Simulation summary

* orthorhombic CaN₈Si₆ (space group Imm2): PET-OMat-S (machine-learned potential) cell volume per atom 12.0 Å³ per atom
* SnBi4Te7 (space group P-3m1), +0.75% biaxial strain in the (0001) plane: GFN1-xTB (tight binding) cell volume per atom 29.6 Å³ per atom
* TiPt3Al2 (space group P-3m1): EAM (force field) cell volume per atom 16.0 Å³ per atom
* GeZnO2 (space group R-3m): PBE cell volume per atom 11.9 Å³ per atom
* tetragonal BiCuOSe (space group P4/nmm), P = 8 GPa: PET-OMat-S+D3(BJ) (machine-learned potential) cell volume per atom 15.6 Å³ per atom
* cubic BaH₂ (space group Fm-3m): SCAN cell volume per atom 21.3 Å³ per atom [experimental value: BaH2 (Pnma): volume 18.54 Å³/atom (diffraction)]
* trigonal S₆Sn₂V (space group P-3m1), P = 1 GPa: LDA cell volume per atom 19.2 Å³ per atom
* ilmenite NaO₃Sb: PET-OMAD-S (machine-learned potential) cell volume per atom 13.2 Å³ per atom [experimental value: volume 12.92 Å³/atom (diffraction)]
* orthorhombic AlHf₂Zr (space group Pmm2), (010) in-plane biaxial strain of +1.6%: PET-MAD-S 1.6 (machine-learned potential) cell volume per atom 21.4 Å³ per atom
* orthorhombic Fe₂Ga₁₀HfSr (space group Pmmm): LDA cell volume per atom 16.2 Å³ per atom
* TaNbN2 (space group P-6m2), -2% uniaxial strain along [0001]: PBE cell volume per atom 10.8 Å³ per atom
* orthorhombic Cr₃KNbO₉ (space group Pmn2₁): PBE+U cell volume per atom 12.9 Å³ per atom
* hexagonal Fe₃Li₂O₈Te (space group P6₃mc), P = 1.5 GPa: PBE cell volume per atom 10.7 Å³ per atom
* trigonal Ag₃Au₃In₂Sn (space group P3m1): vdW-DF-cx cell volume per atom 22.5 Å³ per atom
* orthorhombic Cs₂Te₃ (space group Cmc2₁): PBE cell volume per atom 47.4 Å³ per atom
* rhombohedral AlGa (space group R-3m), (0001) in-plane biaxial strain of -1%: rSCAN (remark: doubtful: the k-mesh, or the interpolation on it, may be too coarse) cell volume per atom 16.5 Å³ per atom